DFT results

Q: What does mBJ give for germanium tetrahydride [No. 217]?
A: The threshold energy for strong absorption (10 per micrometer) is 9.233 eV, the R at 589 nm is 2.506 %, the optical constant n at 589 nm is 1.376, the imaginary refractive index (589 nm) is 0.000, the optical constant n at 193 nm is 1.520 and the imaginary refractive index (193 nm) is 0.000.

Q: What does r2SCAN give for Au2Ni2In2BiSb [Pm]?
A: The near-Fermi-level density of states (DOS, window half-width ≈ 0.2 eV) is 0.504 states/eV per atom.

Task: estimate the r2SCAN result for BYNO [No. 225] (+1.6% isotropic strain within the (001) plane).
Answer: volumetric mass density 5.920 g/cc, mean NN distance 2.225 Å, minimum distance from Y to its nearest neighbors 2.214 Å, longest Y bond length in the first coordination shell 2.278 Å and out-of-plane strain normal to (001) -0.780 %
In the lab, unstrained Ba2YNbO6 (Fm-3m) shows a density of 6.11 g/cm³.

Q: What does r2SCAN give for titanium monoselenide [No. 62] (-0.8% [001] uniaxial strain)?
A: The longest Se bond length in the first coordination shell is 2.771 Å and the mean ε_trans is 0.210 %.

Task: estimate the r2SCAN+SOC result for PdSe2 [Pnnm].
Answer: near-Fermi-level density of states (DOS, window half-width ≈ 0.2 eV) 0.559 states/eV per atom

Task: estimate the PBEsol result for InAlFe3Si3 [No. 2] (+2% isotropic strain within the (001) plane) (remark: doubtful: two programs disagree under PBEsol).
Answer: strain energy 10.08 meV atom⁻¹

Q: What does PET-OMat-S (machine-learned potential) give for Zn4AuEr [No. 216] (remark: without LO-TO splitting)?
A: The highest phonon wavenumber at q = 0 (without LO–TO splitting) is 240 cm^-1.

Q: What does PET-OMat-S (machine-learned potential) give for Ga6InN4Sb3 [No. 8] (remark: without LO-TO splitting)?
A: The highest phonon wavenumber at q = 0 (without LO–TO splitting) is 695 cm^-1.

Task: estimate the HSEsol+SOC result for MgLi3O [No. 221].
Answer: bulk modulus B_0 40 GPa

Task: estimate the HSE06 result for famatinite Cu3SbS4 (+0.5% [001] uniaxial strain) (remark: doubtful).
Answer: computed bandgap 0.5 eV
When unstrained Cu3SbS4 (famatinite, I-42m) is measured, the band gap is 0.74 eV (298 K).

Q: What does r2SCAN give for TaTiNb2C4 [No. 156]?
A: The cell volume per atom is 13 Å³ per atom.

Q: What does EV93 give for lanthanum niobate [No. 141] (remark: doubtful)?
A: The harmonic mean of the directional hole effective masses is 1.866 m0.

Q: What does LDA give for NiMn5 [No. 38]?
A: The near-Fermi-level density of states (DOS, window half-width ≈ 0.2 eV) is 1.297 states/eV per atom.

Task: estimate the rev-vdW-DF2 result for W2MoSe4Te2 [P-6m2].
Answer: enthalpy of formation -0.4 eV per atom

Q: What does SevenNet-0 (machine-learned potential) give for SnIn2Ag6Sb [No. 187]?
A: The enthalpy of formation is 0.0 eV per atom.

Task: estimate the SevenNet-l3i5 (machine-learned potential) result for V5W3 [P4/mmm].
Answer: polycrystalline shear modulus in the Voigt-Reuss-Hill approximation 38.83 GPa, VRH-averaged elastic modulus E 110.4 GPa, C11 298.6 GPa, C12 198.6 GPa, C13 207.9 GPa and C33 297.7 GPa

Q: What does r2SCAN give for trimanganese silicide [No. 221]?
A: The near-Fermi-level density of states (DOS, window half-width ≈ 0.2 eV) is 0.761 states/eV per atom, the Fermi-surface average of v_F is 1.998 10⁵ m/s, the spin polarisation of the electronic states near the Fermi level is -11.38 %, the polycrystalline shear modulus in the Voigt-Reuss-Hill approximation is 95.40 GPa, the VRH-averaged elastic modulus E is 190.4 GPa and the C11 is 141.3 GPa.

Task: estimate the HSE06+BSE result for carbon disulphide [No. 136].
Answer: E_b (lowest direct exciton) 2.881 eV and E_opt (first bright exciton) 3.235 eV

Q: What does mBEEF give for PtPdV [No. 42] (remark: doubtful: it includes the strain energy of another functional's geometry)?
A: The enthalpy of formation is -0.5 eV per atom.

Q: What does HSE06 give for barium monoaluminate [No. 182]?
A: The cell length a is 5.209 Å, the lattice parameter c is 8.888 Å, the volumetric mass density is 4.059 g/cc, the mean NN distance is 1.909 Å, the minimum distance from Ba to its nearest neighbors is 2.889 Å and the longest Ba bond length in the first coordination shell is 3.008 Å.
In experiments on it, a = 5.221, c = 8.79 Å (hexagonal P6_322). In experiments on BaAl2O4 (P63), the density is 3.99 g/cm³.

Q: What does PBEsol give for GaTa2C [No. 166]?
A: The cell volume per atom is 14 Å³ per atom.

Task: estimate the r2SCAN result for Hg4PbMg2Te7 [No. 160].
Answer: cell volume per atom 37 Å³ per atom

Task: estimate the PBEsol result for Ca2MgTl4Al2 [P-1].
Answer: cell volume per atom 25 Å³ per atom

Q: What does r2SCAN give for MoTi2ZrN4 [No. 160] (-0.5% isotropic strain within the (0001) plane)?
A: The computed bandgap is 0.0 eV.

Q: What does SevenNet-0 (machine-learned potential) give for HfSnPtSe6 [P3m1] (remark: doubtful: it includes the strain energy of another functional's geometry)?
A: The enthalpy of formation is -0.7 eV per atom.

Task: estimate the r2SCAN+rVV10 result for HMnOI [Pmc21].
Answer: net spin moment 0.0 μB/atom

Task: estimate the rVV10 result for Ta3PdNi2 [P4/mmm].
Answer: computed bandgap 0.0 eV

Q: What does rev-vdW-DF2 give for Sr3C [No. 67]?
A: The enthalpy of formation is 0.5 eV per atom.

Q: What does LDA give for iron(II) telluride [No. 194]?
A: The net spin moment is 1.1 μB/atom.

Task: estimate the r2SCAN result for Ga3Ir2Fe [No. 123].
Answer: cell volume per atom 13 Å³ per atom

Q: What does PBEsol give for theta-tantalum mononitride (-2.4% isotropic strain within the (10-10) plane)?
A: The cell volume per atom is 10 Å³ per atom.
Measurements on unstrained TaN (P-6m2) find a volume of 10.78 Å³/atom (diffraction).

Task: estimate the LDA result for Nb2Ca3O8 [No. 166].
Answer: average electron effective mass 0.47 m0